Simulation summary

1. Br1 I1 K2 [P4/mmm, no. 123]: PET-OMat-S (machine-learned potential) c44 4.30 GPa, Poisson's ratio ν_H in the Hill approximation 0.267, polycrystalline longitudinal sound velocity 2.677 km s⁻¹, transverse elastic wave velocity in the polycrystal 1.509 km s⁻¹, Θ_D (elastic) 143.3 K
2. In4 Ni2 Pd1 [R-3m, no. 166]: SevenNet-0 (machine-learned potential) c44 32.53 GPa, Poisson's ratio ν_H in the Hill approximation 0.386, polycrystalline longitudinal sound velocity 3.845 km s⁻¹, transverse elastic wave velocity in the polycrystal 1.655 km s⁻¹, Θ_D (elastic) 206.9 K
3. Cd2 Cu1 V1 [P4/mmm, no. 123]: PET-OMat-S (machine-learned potential) (remark: not the ground state) c44 47.00 GPa, Poisson's ratio ν_H in the Hill approximation 0.312, polycrystalline longitudinal sound velocity 3.841 km s⁻¹, transverse elastic wave velocity in the polycrystal 2.006 km s⁻¹, Θ_D (elastic) 257.3 K
4. Cd2 Hg1 Te5 Zn2 [I-4m2, no. 119]: PET-MAD-S 1.6+D3(BJ) (machine-learned potential) c44 22.98 GPa, Poisson's ratio ν_H in the Hill approximation 0.330, polycrystalline longitudinal sound velocity 3.264 km s⁻¹, transverse elastic wave velocity in the polycrystal 1.644 km s⁻¹, Θ_D (elastic) 173.2 K
5. Ba1 I1 O6 Tl1 [P312, no. 149]: MACE-MPA-0 (machine-learned potential) c44 22.28 GPa, Poisson's ratio ν_H in the Hill approximation 0.337, polycrystalline longitudinal sound velocity 4.068 km s⁻¹, transverse elastic wave velocity in the polycrystal 2.017 km s⁻¹, Θ_D (elastic) 259.1 K
6. Be2 Cd1 Hg1 S4 [I-42m, no. 121]: MACE-MPA-0 (machine-learned potential) c44 33.54 GPa, Poisson's ratio ν_H in the Hill approximation 0.303, polycrystalline longitudinal sound velocity 4.598 km s⁻¹, transverse elastic wave velocity in the polycrystal 2.446 km s⁻¹, Θ_D (elastic) 300.8 K
7. SrRu2O6 [P-31m]: PET-OMAD-S (machine-learned potential) c44 37.37 GPa, Poisson's ratio ν_H in the Hill approximation 0.323, polycrystalline longitudinal sound velocity 5.330 km s⁻¹, transverse elastic wave velocity in the polycrystal 2.725 km s⁻¹, Θ_D (elastic) 382.1 K
8. SmTeF [P4/nmm]: SevenNet-l3i5 (machine-learned potential) c44 39.74 GPa, Poisson's ratio ν_H in the Hill approximation 0.317, polycrystalline longitudinal sound velocity 4.093 km s⁻¹, transverse elastic wave velocity in the polycrystal 2.120 km s⁻¹, Θ_D (elastic) 251.7 K
9. Al2 Pu1 [P6/mmm, no. 191]: SevenNet-l3i5 (machine-learned potential) (remark: not the ground state) c44 91.15 GPa, Poisson's ratio ν_H in the Hill approximation 0.296, polycrystalline longitudinal sound velocity 6.503 km s⁻¹, transverse elastic wave velocity in the polycrystal 3.499 km s⁻¹, Θ_D (elastic) 422.8 K
10. Al2 As3 Ga5 Sb4 [R3m, no. 160]: SevenNet-0 (machine-learned potential) c44 17.42 GPa, Poisson's ratio ν_H in the Hill approximation 0.319, Vickers hardness (empirical model) 2.917 GPa, polycrystalline longitudinal sound velocity 3.871 km s⁻¹, transverse elastic wave velocity in the polycrystal 1.996 km s⁻¹, Θ_D (elastic) 221.1 K
11. Au1 P1 Sr1 [P63/mmc, no. 194]: vdW-DF3-opt2 c44 33.77 GPa, Poisson's ratio ν_H in the Hill approximation 0.253, polycrystalline longitudinal sound velocity 4.033 km s⁻¹, transverse elastic wave velocity in the polycrystal 2.321 km s⁻¹, Θ_D (elastic) 270.2 K
12. Cr4 Mo2 Nb1 Ta1 [P-4m2, no. 115]: PET-OMat-S (machine-learned potential) c44 66.74 GPa, Poisson's ratio ν_H in the Hill approximation 0.335, polycrystalline longitudinal sound velocity 5.798 km s⁻¹, transverse elastic wave velocity in the polycrystal 2.888 km s⁻¹, Θ_D (elastic) 397.3 K
13. Sc3 Sn1 [Pm-3m, no. 221]: WC c44 44.27 GPa, Poisson's ratio ν_H in the Hill approximation 0.295, polycrystalline longitudinal sound velocity 4.907 km s⁻¹, transverse elastic wave velocity in the polycrystal 2.647 km s⁻¹, Θ_D (elastic) 313.3 K
14. Ba3 O9 W2 [R-3m, no. 166]: PET-OMat-S (machine-learned potential) c44 45.97 GPa, Poisson's ratio ν_H in the Hill approximation 0.256, polycrystalline longitudinal sound velocity 4.782 km s⁻¹, transverse elastic wave velocity in the polycrystal 2.738 km s⁻¹, Θ_D (elastic) 367.7 K
15. Pt2CoAl3 [P4/mmm]: PET-OMat-S (machine-learned potential) c44 77.30 GPa, Poisson's ratio ν_H in the Hill approximation 0.378, polycrystalline longitudinal sound velocity 4.757 km s⁻¹, transverse elastic wave velocity in the polycrystal 2.104 km s⁻¹, Θ_D (elastic) 295.7 K
16. fcc zirconium: PET-OMat-S (machine-learned potential) c44 36.59 GPa, Poisson's ratio ν_H in the Hill approximation 0.355, polycrystalline longitudinal sound velocity 4.265 km s⁻¹, transverse elastic wave velocity in the polycrystal 2.020 km s⁻¹, Θ_D (elastic) 237.3 K; vs expt.: Zr (P63/mmc): longitudinal speed of sound 4.65 km/s (polycrystal, 293 K), transverse speed of sound 2.36 km/s; Zr (phase not stated): Debye temperature 291 K (calorimetric, from low-temperature heat capacity); Zr (α, P63/mmc): Poisson's ratio 0.35
17. Cr2 Fe1 Ga1 N1 [P4/mmm, no. 123]: DFT-r2SCAN (remark: doubtful) c44 36.42 GPa, orbital contribution to the magnetic moment of the most magnetic element 0.060 μB, Poisson's ratio ν_H in the Hill approximation 0.255, polycrystalline longitudinal sound velocity 5.112 km s⁻¹, transverse elastic wave velocity in the polycrystal 2.933 km s⁻¹, Θ_D (elastic) 425.4 K
18. Hg1 S2 Te1 Zn2 [I-4m2, no. 119]: PET-OMat-S (machine-learned potential) c44 30.77 GPa, Poisson's ratio ν_H in the Hill approximation 0.312, polycrystalline longitudinal sound velocity 3.776 km s⁻¹, transverse elastic wave velocity in the polycrystal 1.974 km s⁻¹, Θ_D (elastic) 223.7 K
19. silver (Ag) [Fm-3m, no. 225]: DFT-r2SCAN c44 45.68 GPa, Poisson's ratio ν_H in the Hill approximation 0.370, polycrystalline longitudinal sound velocity 3.740 km s⁻¹, transverse elastic wave velocity in the polycrystal 1.701 km s⁻¹, Θ_D (elastic) 220.7 K; vs expt.: C44 43.7 GPa (single crystal), Poisson's ratio 0.37 (fcc, annealed), longitudinal speed of sound 3650 m/s, or 3.65 km/s (298 K), transverse speed of sound 1590 m/s (from measured elastic properties), Debye temperature 215 K (representative value)
20. CoAuCu4Sn6 [P-3m1]: MACE-MPA-0 (machine-learned potential) c44 33.61 GPa, Poisson's ratio ν_H in the Hill approximation 0.344, polycrystalline longitudinal sound velocity 3.619 km s⁻¹, transverse elastic wave velocity in the polycrystal 1.764 km s⁻¹, Θ_D (elastic) 218.6 K
21. diniobium carbide (Nb2C) [P-3m1, no. 164]: SevenNet-l3i5 (machine-learned potential) c44 57.72 GPa, Poisson's ratio ν_H in the Hill approximation 0.333, polycrystalline longitudinal sound velocity 6.338 km s⁻¹, transverse elastic wave velocity in the polycrystal 3.175 km s⁻¹, Θ_D (elastic) 436.7 K; vs expt.: NbC0.5 (alloy, rhombic): Debye temperature 662 K (calorimetric)
22. BaMg2LaCu [P4/mmm]: SevenNet-l3i5 (machine-learned potential) c44 4.35 GPa, Poisson's ratio ν_H in the Hill approximation 0.346, polycrystalline longitudinal sound velocity 3.058 km s⁻¹, transverse elastic wave velocity in the polycrystal 1.486 km s⁻¹, Θ_D (elastic) 159.7 K
23. Al2 Ru1 [Fm-3m, no. 225], in the unit cell of PtAl2: DFT (LDA) c44 39.89 GPa, Poisson's ratio ν_H in the Hill approximation 0.332, polycrystalline longitudinal sound velocity 5.640 km s⁻¹, transverse elastic wave velocity in the polycrystal 2.828 km s⁻¹, Θ_D (elastic) 368.6 K; vs expt.: unstrained Al2 Ru1 (orthorhombic TiSi2 type, Fddd): Debye temperature 520 K (ceramic, from elastic constants, ultrasonic pulse echo)
24. Nb3Co3Al2 [R32]: MACE-MPA-0 (machine-learned potential) c44 44.27 GPa, Poisson's ratio ν_H in the Hill approximation 0.406, polycrystalline longitudinal sound velocity 5.763 km s⁻¹, transverse elastic wave velocity in the polycrystal 2.296 km s⁻¹, Θ_D (elastic) 317.4 K
25. Ge1 Ti8 [I4/mmm, no. 139]: PET-MAD-S 1.6 (machine-learned potential) c44 63.72 GPa, Poisson's ratio ν_H in the Hill approximation 0.306, polycrystalline longitudinal sound velocity 5.607 km s⁻¹, transverse elastic wave velocity in the polycrystal 2.966 km s⁻¹, Θ_D (elastic) 385.9 K
26. C2 Ga1 Mo4 Ni1 [P-6m2, no. 187]: SevenNet-0 (machine-learned potential) c44 50.42 GPa, Poisson's ratio ν_H in the Hill approximation 0.387, polycrystalline longitudinal sound velocity 5.735 km s⁻¹, transverse elastic wave velocity in the polycrystal 2.465 km s⁻¹, Θ_D (elastic) 354.4 K
27. Br6 Ca1 La1 Na1 [P3, no. 143], in the unit cell of NaPbLaBr6: MACE-MPA-0 (machine-learned potential) c44 14.21 GPa, Poisson's ratio ν_H in the Hill approximation 0.339, polycrystalline longitudinal sound velocity 3.054 km s⁻¹, transverse elastic wave velocity in the polycrystal 1.508 km s⁻¹, Θ_D (elastic) 162.8 K
28. NaAgGa2S4 [I-42m]: MACE-MPA-0 (machine-learned potential) c44 14.83 GPa, Poisson's ratio ν_H in the Hill approximation 0.353, polycrystalline longitudinal sound velocity 4.512 km s⁻¹, transverse elastic wave velocity in the polycrystal 2.150 km s⁻¹, Θ_D (elastic) 253.4 K
29. In3 Pd12 Sn1 [P4/mmm, no. 123]: SevenNet-l3i5 (machine-learned potential) c44 60.46 GPa, Poisson's ratio ν_H in the Hill approximation 0.363, polycrystalline longitudinal sound velocity 4.324 km s⁻¹, transverse elastic wave velocity in the polycrystal 2.007 km s⁻¹, Θ_D (elastic) 264.0 K
30. Al1 Ta4 W5 [P4/mmm, no. 123]: PET-OMat-S (machine-learned potential) c44 63.88 GPa, Poisson's ratio ν_H in the Hill approximation 0.358, polycrystalline longitudinal sound velocity 4.417 km s⁻¹, transverse elastic wave velocity in the polycrystal 2.076 km s⁻¹, Θ_D (elastic) 271.6 K
31. Ti5 W4 [I4/mmm, no. 139]: PET-OMAD-S (machine-learned potential) c44 33.36 GPa, Poisson's ratio ν_H in the Hill approximation 0.392, polycrystalline longitudinal sound velocity 4.230 km s⁻¹, transverse elastic wave velocity in the polycrystal 1.783 km s⁻¹, Θ_D (elastic) 238.6 K
32. Sr2AuP [R3m]: PET-OMat-S (machine-learned potential) c44 13.08 GPa, Poisson's ratio ν_H in the Hill approximation 0.271, polycrystalline longitudinal sound velocity 3.003 km s⁻¹, transverse elastic wave velocity in the polycrystal 1.683 km s⁻¹, Θ_D (elastic) 175.0 K